Simulation summary

K2ThCu2S4 in C2/m, #12, at p = 3 GPa / PBEsol / atomic volume 21.0 A^3/atom
Na2BaS2 in P-3m1, #164 / DD-r2SCANH / calculated smallest direct gap 4.973 eV
MgCdHgSe3 in P3m1 / PBEsol / lowest optical phonon frequency at Γ (imaginary shown as negative) 23.15 1/cm / κl,avg (300 K) 1.888 W/m-K / κL (⊥ c, 300 K) 2.240 W/m-K / lattice thermal conductivity κL along c at 300 K 1.182 W/m-K / Tr(κL)/3 at 300 K with zero isotopic mass variance 1.915 W/m-K
BaIn2Ga2 in I4/mmm, #139, under biaxial strain of +3.6% in the (110) plane, other dimensions fixed / PBEsol / lowest optical phonon frequency at Γ (imaginary shown as negative) 42.59 1/cm
CoNi7 in Cmmm, #65 / PBEsol (remark: doubtful: it relaxed to a cell whose proportions differ from the given one's by over 8%) / B0 231 GPa
Cu2SnS3 (dicopper tin trisulfide) in Cc, #9, -1% [001] uniaxial strain / HISS / calculated Eg 1.42 eV
SrZnO2 (strontium zinc oxide) in Pnma, #62, at p = 8 GPa / PET-MAD-S 1.6+D3(BJ) (machine-learned potential) / atomic volume 12.3 A^3/atom [experiment: SrZnO2 (Pnma) at ambient pressure: volume = 13.90 Å³/atom (diffraction)]
Ta2NbMo3 in P4/mmm / r2SCAN+SOC / density of electronic states g(E) within roughly 0.4 eV on either side of the Fermi level 0.716 states/eV per atom
MnBeGeSiAs4 in I-4, #82 / HSE03 / maximum site-projected spin moment 4.418 μB
RhCdIn in Imma, #74 / HSE03 / polycrystalline P-wave velocity 4.352 km/s / transverse sound velocity vt of the polycrystalline aggregate 2.340 km/s / ΘD (elastic) 282.0 K
MgCdZnO3 in P3m1, #156 / PBEsol+D3 / second-order elastic constant C33 214.7 GPa / second-order elastic constant C44 14.43 GPa / Poisson's ratio νH in the Hill approximation 0.410 / polycrystalline P-wave velocity 5.314 km/s / transverse sound velocity vt of the polycrystalline aggregate 2.074 km/s / ΘD (elastic) 296.3 K
Hf3Zn2Sn in P4/mmm, #123 / PET-OMat-S (machine-learned potential) / lowest optical phonon frequency at Γ (imaginary shown as negative) 48.15 1/cm
BaScAgTe2Se in Cmcm, #63 / HSE06 (remark: doubtful: it includes the strain energy of another functional's geometry) / ΔE_mix vs. Cmcm BaScAgSe3 and Cmcm BaScAgTe3 3.652 meV per atom
CdI2-type GeI2 in P-3m1, -0.75% biaxial strain in the (0001) plane / rVV10 (remark: without LO-TO splitting) / ω_max(Γ) 165 1/cm
Ir4Ni in I4/m, #87 / r²SCAN / density of electronic states g(E) within roughly 0.4 eV on either side of the Fermi level 1.132 states/eV per atom
CsLi2BiBr6 in R-3, #148, -1% biaxial strain parallel to (10-10) / r²SCAN / total (electronic + ionic) dielectric constant 9.3